DFT results

| formula | symmetry | case | functional | remark | result | expt. |
|---|---|---|---|---|---|---|
| LaSe2Tl | No. 166 | - | PBEsol | - | directionally averaged hole effective mass (harmonic mean) 0.314 mₑ; arithmetic mean of the Voigt and Reuss shear moduli 20.98 GPa; isotropic Young's modulus in the Voigt–Reuss–Hill (VRH) scheme 53.68 GPa; elastic tensor component C11 70.41 GPa; elastic tensor component C12 23.21 GPa | - |
| zinc silicon nitride | No. 160 | - | PBEsol | - | theoretical density 4.821 g/cm3; average distance from each atom to its closest neighbor 1.779 Å; cell parameter a 3.059 Å; cell length c 15.49 Å; average Si-site bond length (4 nearest neighbors) 1.821 Å | - |
| Sn2SrTe3 | No. 164 | - | PBEsol | doubtful | average ε∞ 17.52; long-wavelength index of refraction (isotropic average) 4.186 | - |
| BaHfS4Sr | No. 107 | - | HSE06 | - | V/N 27 Å^3/atom | - |
| 2H-niobium disulfide | - | - | RPA@r²SCAN | - | formation energy per atom -1.2 eV/atom | NbS2 (phase not stated): formation enthalpy = -356 kJ/mol (298.15 K) |
| MgMoN2 | No. 194 | uniaxial [11-20] strain of +0.5% | CHGNet 0.3.0+D3(BJ) (machine-learned potential) | - | V/N 10 Å^3/atom | unstrained MgMoN2 (P63/mmc): volume = 9.68 Å³/atom (298 K, diffraction) |
| Co2Ga5Sr | No. 71 | - | PBEsol | - | V/N 17 Å^3/atom | - |
| PuCo3 | R-3m | - | WC | doubtful | magnetization M 0.4 μ_B/atom | - |
| C18H10Cl2N2 | P21/c | - | MVS | - | directionally averaged hole effective mass (harmonic mean) 3.487 mₑ | - |
| Mg2Ni3Si Laves phase | - | uniaxial [0001] strain of -3% | PBEsol+DMFT | - | highest long-lived on-site d-electron moment in the paramagnetic (PM) phase 0.036 μ_B; largest equal-time local magnetic moment of any d shell 0.918 μ_B; ratio of the quasiparticle effective mass to the band mass 1.198 | - |
| Zr2ReTe6 | C2/m | - | mBEEF | doubtful: it includes the strain energy of another functional's geometry | formation energy per atom -0.5 eV/atom | - |
| GaMgRu | No. 38 | - | r2SCAN | - | formation energy per atom -0.3 eV/atom | - |
| CsNaS2Zn | No. 15 | - | r²SCAN0 | - | calculated minimum vertical band gap 4.542 eV | - |
| C4N5S3 | No. 2 | biaxially strained by -1% in the (100) plane | r²SCAN+D3(BJ) | - | electronic density of states near the Fermi level (within about 0.4 eV) 0.185 states/eV per atom; ΔE vs. the undeformed cell 0.273 meV/atom; mean biaxial stress (tension positive) -0.265 GPa | - |
| CuIn2V | No. 123 | - | PET-OMat-S (machine-learned potential) | - | V/N 17 Å^3/atom | - |
| C6H8O4 | P-1 | - | LDA | doubtful | electron band mass 3.53 mₑ | - |
| ZrW2MoSe3S5 | Pm | - | GAM | - | electronic density of states near the Fermi level (within about 0.4 eV) 0.299 states/eV per atom | - |
| Ba2CoNPt | No. 123 | - | r2SCAN | not the ground state; doubtful | formation energy per atom -0.5 eV/atom | - |
| ZnTaVO6 | Cm | - | r²SCAN-L | - | V/N 12 Å^3/atom | - |
| O3PbPt | No. 63 | constrained to the BaPtO3 lattice | r²SCAN0 | - | calculated minimum vertical band gap 2.486 eV | - |
| Al2C2Hf3Ta | No. 164 | P-3m1 ordered phase, 17% dissimilar pairs | HSE06 | - | calculated electronic band gap 0.0 eV | - |
| Mn2IrCo2PdGa2 | P-4m2 | -1.2% biaxial strain in the (001) plane | PBEsol+DMFT | - | highest long-lived on-site d-electron moment in the paramagnetic (PM) phase 3.658 μ_B; largest equal-time local magnetic moment of any d shell 3.802 μ_B | - |
| Fe2Ni3Pt3 | No. 8 | - | PET-OMat-S (machine-learned potential) | - | formation energy per atom -0.1 eV/atom | - |
| SeTe2Zr3 | No. 155 | - | optPBE-vdW | - | formation energy per atom -1.0 eV/atom | - |
| zirconium trisulfide | No. 11 | applied [001]–[010] shear of +2.25% | DD-RSH-CAM | - | calculated minimum vertical band gap 2.220 eV | unstrained ZrS3 (ZrSe3 type, P21/m): smallest direct gap = 2.57 eV (single crystal, E perpendicular to b, optical absorption) |
| Sb2AsTe | C2/m | +1.5% shear strain between [010] and [100] | r2SCAN | - | average distance from each atom to its closest neighbor 2.971 Å; shortest center-to-vertex distance in the As coordination polyhedron 2.909 Å; longest As–neighbour distance in the first coordination sphere 3.048 Å | - |
| Ru3Ta | No. 139 | - | r2SCAN | - | B0 297 GPa | - |
| Al3NbO7 | No. 62 | - | r²SCAN+D3(BJ)-ATM | - | V/N 13 Å^3/atom | - |
| ScIn3C3 | P63/mmc | on the lattice of ScGa3C3 | PBEsol | doubtful | electron band mass 0.71 mₑ | - |
| zinc antimonate | No. 12 | - | M05 | - | calculated electronic band gap 3.6 eV | ZnSb2O6 (P42/mnm): optical gap = 3.38 eV (the weak onset of a forbidden direct transition, at an unstated temperature, from a Tauc plot, on a single crystal) |
| C3HfTa2V | No. 160 | - | PBEsol+DMFT | - | highest long-lived on-site d-electron moment in the paramagnetic (PM) phase 0.266 μ_B; largest equal-time local magnetic moment of any d shell 1.794 μ_B; ratio of the quasiparticle effective mass to the band mass 1.103 | - |
| MnPd3Zn4 | No. 123 | biaxially strained by -1% in the (001) plane | r2SCAN | - | calculated electronic band gap 0.0 eV | - |